Calculated properties

Compound & Space group & System & Theory & Result & observed \\
\hline
CsYZnSe3 & Cmcm & - & LAK & mean atomic volume 31.4 Å³/atom & volume = 29.82 Å³/atom (153 K, diffraction) \\
UB2 & P6/mmm, no. 191 & - & RPBE & formation energy -0.59 eV atom⁻¹ & formation enthalpy = -164 kJ/mol (hexagonal) \\
Pb2O3 & P2_1/c, no. 14 & - & r²SCAN+D4 & unit cell dimension a 7.573 angstrom; b lattice parameter 5.658 angstrom; lattice constant c 7.845 angstrom; interaxial angle β 113.10 degrees & - \\
rock-salt ThC & Fm-3m, no. 225 & - & r²SCANh & mean atomic volume 19.3 Å³/atom & - \\
Co3S4 & Fd-3m, no. 227 & - & OFR2 & formation energy -0.55 eV atom⁻¹ & formation enthalpy = -360 kJ/mol (298 K, thermochemical tables) \\
Mo2N & I41/amd & - & rVV10 & total magnetic moment per atom 0.00 Bohr magnetons per atom & - \\
MnBr2 & P-3m1, no. 164 & - & vdW-DF2 & formation energy -0.88 eV atom⁻¹ & formation enthalpy = -379 kJ/mol (trigonal, 298 K) \\
Ba3V2O8 & R-3m & on the r2SCAN structure & r²SCAN0 & theoretical E_g^dir 6.63 eV & band gap = 3.57 eV (powder, UV-vis diffuse reflectance) \\
gamma-LiAlO2 & - & - & vdW-DF-cx & longitudinal elastic wave velocity 7.85 km/s; S-wave velocity V_S 4.35 km/s; Debye temperature T_D 653 K & LiAlO2 (phase not stated): Debye temperature = 676 K (calorimetric, low-temperature heat capacity) \\
YNiAl & P-62m, no. 189 & - & revPBE+D3 & unit cell dimension a 6.828 angstrom; lattice constant c 3.875 angstrom & a = 7.045, c = 3.845 Å (hexagonal ZrNiAl type, 300 K, powder XRD) \\
rock-salt CaO & Fm-3m, no. 225 & - & BEEF-vdW & unit cell dimension a 4.853 angstrom & a = 4.8 Å (cF8) \\
Lu5Sn3 & P6_3/mcm, no. 193 & - & rVV10 & formation energy -0.59 eV atom⁻¹ & - \\
sillenite Bi12TiO20 & - & - & r²SCAN+rVV10 & aggregate shear modulus 35.7 GPa; tensile modulus (isotropic) 91.1 GPa; Poisson's ratio of a randomly oriented polycrystal 0.275; c11 139 GPa; c12 31.7 GPa; c13 31.7 GPa & C11 = 125 GPa (295 K), C12 = 26 GPa (295 K, piezoelectric resonance) \\
Cu3Au-type CrPt3 & - & - & r²SCANh & formation energy -0.34 eV atom⁻¹ & - \\
orthorhombic Al2W3O12 & - & - & revPBE & aggregate shear modulus 39.6 GPa; tensile modulus (isotropic) 99.6 GPa; Poisson's ratio of a randomly oriented polycrystal 0.258; c11 100 GPa; c12 32.7 GPa; c13 37.1 GPa & - \\
rock-salt RbBr & Fm-3m & - & AM05 & aggregate shear modulus 6.28 GPa; tensile modulus (isotropic) 15.9 GPa; Poisson's ratio of a randomly oriented polycrystal 0.265; c11 25.7 GPa; c12 4.1 GPa; c13 4.1 GPa & shear modulus = 6.35 GPa (rock salt, single crystal, 300 K, Hill average of measured single-crystal constants, ultrasonic pulse), Young's modulus = 17 GPa (polycrystal, 298 K), Poisson's ratio = 0.298 (rock salt, single crystal, 295 K, Hill average of single-crystal constants, ultrasonic pulse), C11 = 31.51 GPa (300 K), C12 = 4.8 GPa (NaCl type, single crystal, 298 K) \\
hcp Sc & - & - & vdW-DF3-opt2 & spin moment per Sc atom 0.00 Bohr magnetons & - \\
C14 ScMn2 & P6_3/mmc, no. 194 & - & PBEsol & formation energy -0.13 eV atom⁻¹ & - \\
tetragonal BaTiO3 & P4mm, no. 99 & - & HSEsol & unit cell dimension a 3.931 angstrom; lattice constant c 4.031 angstrom & a = 3.992, c = 4.036 Å (ferroelectric tetragonal perovskite, 300 K) \\
inverse Heusler Fe2CoSi & - & - & revPBE+D3 & total magnetic moment per atom 1.23 Bohr magnetons per atom & saturation moment per atom = 1.248 μB (inverse Heusler Xa (Hg2CuTi type)) \\
hexagonal FeGe & P6/mmm & - & r2SCAN & formation energy 0.01 eV atom⁻¹ & - \\
Na2B8O13 & P21/c & - & rev-vdW-DF2 & theoretical E_g^dir 5.45 eV & - \\
Tl3PS4 & Pnma, no. 62 & - & PBE & b lattice parameter 11.139 angstrom & a = 8.733, b = 10.849, c = 8.959 Å (diffraction, on the paper's own axes) \\
Nd10OSe14 & I4_1/acd, no. 142 & - & PBE+D3 & mean atomic volume 24.9 Å³/atom & volume = 25.10 Å³/atom (293 K, diffraction) \\